Calculated properties

crystal & space group & system & functional & volume [Å³/atom] & experiment \\
\hline
AlBC & P$\bar{6}$m2, #187 & - & r²SCAN & 9.5 & - \\
W$_{3}$Ti & Ama2, #40 & - & optB88-vdW & 16.3 & - \\
cuprite (Cu$_{2}$O) & - & - & GGA-PBE & 13.3 & volume = 12.97 Å³/atom (diffraction) \\
AlInPSb & Pmm2, #25 & - & SevenNet-l3i5 (machine-learned potential) & 28.1 & - \\
rhombohedral GeTe & - & - & PW91 & 28.2 & GeTe (Fm-3m): volume = 27.16 Å³/atom (diffraction) \\
Ti & Im$\bar{3}$m, #229 & - & GFN1-xTB (tight binding) & 17.7 & volume = 17.68 Å³/atom (298 K, diffraction) \\
VTiI$_{6}$ & P$\bar{3}$1m, #162 & uniaxial [0001] strain of +0.5% & PBE+D3(BJ) & 34.1 & - \\
Mo$_{4}$S$_{7}$Se & Pm, #6 & uniaxial [010] strain of +0.75% & PBE+D3(BJ) & 17.7 & - \\
Nb$_{3}$HfSi$_{3}$Ge & Pm, #6 & - & LAK & 16.4 & - \\
WC-type NbN & P-6m2 & -3% biaxial strain in the (0001) plane & GGA-PBE & 10.4 & unstrained NbN (P-6m2): volume = 10.44 Å³/atom (diffraction) \\
Sn2VSe3Te3 & P3m1 & - & optB88-vdW & 27.5 & - \\
TaLiF$_{3}$ & P6$_{3}$/mmc, #194 & uniaxial [1$\bar{1}$00] strain of -1.6% & r²SCAN & 17.2 & - \\